First-principles data

| formula | symmetry | case | theory | remark | calculated band gap [eV] | experiment |
|---|---|---|---|---|---|---|
| LiPd2BiO4 | P4/nmm | - | PBE0@PBE | - | 2.27 | - |
| CaGa | No. 63 | (100)-oriented surface, 7.9 Å thick film | DFT (PBEsol) | - | 0.00 | - |
| brookite titanium dioxide | No. 61 | - | hybrid DFT (HSE06) | - | 3.89 | band gap 3.2 eV (brookite) |
| W2MoS3Se3 | No. 8 | nanosheet, 1L nanosheet | HSE06@PBE | - | 2.26 | - |
| zinc-blende CdTe | F-43m | (110) surface, 6.9 Å film | vdW-DF | - | 1.70 | bulk CdTe (zinc blende, F-43m): band gap 1.5 eV |
| Pb3S2Se | No. 71 | (010)-oriented surface, 9.0 Å thick film | r2SCAN+rVV10 | - | 1.14 | - |
| Mg | R-3m | (0001) surface, 5.2 Å film | DFT (LDA) | - | 0.00 | bulk Mg (P63/mmc): band gap 0 eV (a metal, no gap) |
| gallium telluride (GaTe) | No. 160 | nanosheet, 1L nanosheet | DFT (LDA) | - | 1.54 | GaTe (C2/m): band gap 1.67 eV (nanostructure, 4 layers, room-temperature photoluminescence peak) |
| SnGeS2Se2 | No. 6 | nanosheet, 1L nanosheet | LDA+SOC | - | 0.26 | - |
| In3GaN3As | No. 156 | - | revPBE+D3(BJ) | - | 0.00 | - |
| cobalt monoboride (CoB) | No. 62 | (100)-oriented surface, 7.6 Å thick film | DFT (PBE) | - | 0.00 | bulk CoB (Pnma): band gap 0 eV (a metal, no gap) |
| alpha-quartz germanium dioxide | - | (0001)-oriented surface, 7.5 Å thick film | DFT (LDA) | - | 2.86 | bulk GeO2 (hexagonal, quartz type, P3121): band gap 6.6 eV |
| Bi4S3Te3 | No. 12 | nanosheet, 2 ML | DFT (LDA) | doubtful: the gap is so narrow that the bands may be crossed or inverted | 0.05 | bulk Bi2Te1.5S1.5 (alloy, R-3m): band gap 0.2 eV (ARPES at 10-80 K) |
| SbGaSe2Te | No. 12 | nanosheet, 1L nanosheet | r2SCAN+rVV10 | doubtful: the cells may differ in a second way, such as a distortion that only some of them made, so their differences needn't come from the stated change | 0.00 | - |
| Pb2SSe | No. 123 | (110)-oriented surface, 6.0 Å thick film | DFT (PBE) | - | 1.33 | bulk PbS0.5Se0.5 (alloy, Fm-3m): band gap 0.33 eV (300 K) |
| AlGaCl6 | C2 | - | HSE06@PBE | - | 5.07 | - |
| WIrO4 | No. 65 | (100)-oriented surface, 6.6 Å thick film | BLYP | - | 0.00 | - |
| Pt2GeSi | No. 51 | - | vdW-DF-C09 | - | 0.00 | - |
| rock-salt SnSe | Fm-3m | (001) surface, 9.0 Å film | hybrid DFT (HSE06) | - | 0.64 | bulk SnSe (Pnma): band gap 0.9 eV (approximate) |
| Ca2SbCl | No. 156 | (11-20)-oriented surface, 11.4 Å thick film | HSE06@PBE | - | 1.85 | - |
| In4B2As3P3 | No. 1 | - | hybrid DFT (HSE06) | - | 0.84 | - |
| Bi2Sb2STe5 | No. 6 | nanosheet, 1L nanosheet | DFT (LDA) | - | 0.75 | - |
| zinc-blende aluminum phosphide | - | (110)-oriented surface, 3.9 Å thick film | DFT (LDA) | - | 2.21 | bulk AlP (F-43m): band gap 2.45 eV (300 K, indirect absorption edge) |
| anhydrite (CaSO4) | Cmcm | (100) surface, 7.0 Å film | DFT (PBEsol) | - | 5.75 | - |